| Compound | Space group | Case | Functional | Bulk modulus B [GPa] | lab value |
|---|---|---|---|---|---|
| Ti$_{3}$Co$_{7}$B$_{2}$ | R$\bar{3}$m | - | DFT-PBE | 218 | - |
| layered perovskite Li$_{2}$La$_{2}$Ti$_{3}$O$_{10}$ | - | - | r2SCAN+rVV10 | 131 | - |
| LiPt$_{2}$AlO$_{6}$ | C2/m | - | r2SCAN+rVV10 | 83 | - |
| ErRuSn | Pnma | - | DFT-PBE | 111 | - |
| WNi$_{4}$Os$_{3}$ | P$\bar{6}$m2 | - | DFT-r2SCAN | 304 | - |
| PaSbTe | P4/nmm | without spin polarization | r2SCAN+rVV10 | 81 | - |
| LiUO$_{3}$ | Cmcm | - | DFT-r2SCAN | 169 | - |
| GaO | P6$_{3}$/mmc | - | r2SCAN+rVV10 | 90 | - |
| Pb$_{3}$Zr$_{2}$S$_{3}$ | P$\bar{6}$m2 | without spin polarization | DFT-r2SCAN | 62 | - |
| SrRuP | P4/nmm | without spin polarization | DFT-r2SCAN | 47 | - |
| Rh$_{2}$GeSi | P2$_{1}$/m | - | DFT-r2SCAN | 188 | - |
| NiBeB | Cmcm | - | DFT-r2SCAN | 201 | - |
| EuHg$_{2}$ | P6/mmm | - | DFT-r2SCAN | 42 | - |
| MoCr$_{3}$Si$_{8}$ | P4/mmm | - | DFT-r2SCAN | 213 | - |
| CoAsO$_{4}$ | P2$_{1}$/c | without spin polarization | DFT-PBE | 195 | - |
| W$_{11}$B$_{4}$P$_{4}$ | P$\bar{4}$m2 | - | DFT-r2SCAN | 297 | - |
| SmZn$_{3}$ | Cmcm | - | DFT-PBE | 66 | - |
| CoRhGe$_{2}$ | P2$_{1}$/m | - | DFT-r2SCAN | 158 | - |
| Y2ReOs3 | P63/mmc | no spin | DFT-PBE | 210 | - |
| BaCa(CO$_{3}$)$_{2}$ | R$\bar{3}$ | - | DFT-r2SCAN | 64 | BaCa(CO3)2 (barytocalcite, monoclinic, P21/m): bulk modulus = 57 GPa (single crystal, 300 K, high-pressure single-crystal and powder XRD) |
| Mg$_{3}$TeO$_{6}$ | R3 | - | DFT-r2SCAN | 151 | - |
| WReSi | Pnma | no spin | DFT-r2SCAN | 293 | - |
| NaTaN$_{2}$ | R$\bar{3}$m | - | DFT-r2SCAN | 147 | - |
| LuTiBi | I4/mmm | - | DFT-r2SCAN | 69 | - |